Computed values

C14H10Br2 in P21/c, no. 14, at 1 GPa
functional: rVV10
volume per atom: 10.4 Å³/atom
lab value: C14H10Br2 (P21/c) at ambient pressure: volume = 11.83 Å³/atom (293 K, diffraction)

Zr2NiSi in Amm2, no. 38
functional: PBEsol+DMFT
maximum long-time d-shell magnetic moment in the paramagnetic phase: 0.078 μ_B
largest equal-time local magnetic moment of any d shell: 1.048 μ_B
quasiparticle mass renormalization: 1.079